DFT results

AlScN$_2$ [R$\bar{3}$m], (11$\bar{2}$0) surface plane, 7.6 Å film
functional: DFT-LDA
IP: 3.95 eV

SnSi2Ge3 [I-4m2], (100) surface, 8.1 Å film, hydrogen-capped
functional: GGA-PBEsol
IP: 4.36 eV

HgCdSeTe [R3m]
functional: GGA-PBEsol
volume per atom: 31.5 A^3/atom

Rb2SbCl6 [Fm-3m], S substituting for Cl, 1 in 24
functional: GGA-PBEsol
density of states N(E) averaged over approximately E$_F$ ± 0.4 eV: 0.198 states/eV per atom

orthorhombic SnSrO$_3$ [Pnma], (100) surface plane, 8.7 Å film
functional: GGA-PBE
IP: 5.98 eV
experiment: SnSrO3 (Pnma): ionisation energy = 7.923 eV (film, 11 nm, in situ UPS)

PdCo$_2$Fe$_3$ [Cmmm], (100) surface plane, 4.0 Å film
functional: MACE-MPA-0 (machine-learned potential)
surface energy: 1.78 J m-2

Cd$_3$SSe$_2$ [Immm], (001) surface plane, 17.7 Å film
functional: r²SCAN
average distance from each atom to its closest neighbor: 2.735 angstrom
separation of the film's two opposite outermost atomic planes: 16.03 angstrom
shortest interatomic distance: 2.591 angstrom

1T-HfSe2 [P-3m1], sheet, 4 layers
functional: rVV10
electron affinity: 5.13 eV

IrWO$_4$ [P$\bar{4}$2$_1$m]
functional: DFT-LDA
remark: doubtful: it includes the strain energy of another functional's geometry
E$_f$: -1.72 eV/atom

LiH$_2$OBr [Cmcm], I incorporated on the Br sublattice (I$_{\mathrm{Br}}$), 1 in 8
functional: GGA-PBEsol
substitution energy E$_{sub}$: 0.66 eV

Zn$_2$Hg$_3$SeTe$_4$ [R3m]
functional: MACE-MPA-0 (machine-learned potential)
remark: without LO-TO splitting
highest Γ-point phonon frequency: 171 cm^-1

Ge5C [P-1], neutral Ge vacancy (site 4 of 5), 24-atom cell, Ge-rich
functional: WC
remark: doubtful: it includes the strain energy of another functional's geometry
formation energy: 1.48 eV

Zn$_5$S$_4$Se [Imm2], (100) surface plane, 3.8 Å film
functional: PBE0@PBE
theoretical min. direct gap: 4.630 eV

GeO2, (101) film, about 7 Å thick, with Se for the outermost O
functional: GGA-PBE
electron affinity: 4.55 eV

ZnCdMg$_2$O$_4$ [Cm], neutral Zn-site vacancy (V$_{\mathrm{Zn}}$) (site 1 of 2), 32-atom cell
functional: r²SCAN
average outward relaxation of the first-neighbor shell around the defect: 0.124 angstrom
maximum host-atom displacement: 0.203 angstrom

In$_2$TeS [Pmn2$_1$]
functional: GGA-PBEsol
volume per atom: 26.9 A^3/atom

Ni$_2$Fe$_3$ [Fmmm], (010) surface plane, 3.8 Å film
functional: GGA-PBE
vacuum work function: 4.69 eV

In3GaTeSe3 [Cm], sheet, 1 layer
functional: PBE+D3(BJ)
cleaving energy: 0.30 J m-2

ferroelectric TaLiO$_3$, (11$\bar{2}$0) surface plane, 5.1 Å film
functional: GGA-PBEsol
surface energy: 1.13 J m-2

SnPb$_4$Te$_5$ [R$\bar{3}$m], (11$\bar{2}$0) surface plane, 6.8 Å film
functional: GGA-PBEsol
surface energy: 0.50 J m-2

TiHfC$_2$ [R$\bar{3}$m], O incorporated on the C sublattice (O$_{\mathrm{C}}$), 1 in 14
functional: MACE-MPA-0 (machine-learned potential)
substitution energy E$_{sub}$: -4.09 eV

HfZr3O8 [Pmm2], neutral Zr vacancy (site 1 of 2), 24-atom cell, from the pure elements
functional: GGA-PBE
formation energy: 15.87 eV

In$_2$NiCo [P4/mmm], (110) surface plane, 4.3 Å film
functional: MACE-MPA-0 (machine-learned potential)
surface energy: 0.99 J m-2

Al$_4$In$_4$P$_4$Sb$_3$As [Cm]
functional: GGA-PBE
remark: doubtful: it includes the strain energy of another functional's geometry
enthalpy of mixing ΔH$_{mix}$ from the Pm end members InAlPAs and InAlPSb: -1.169 meV atom⁻¹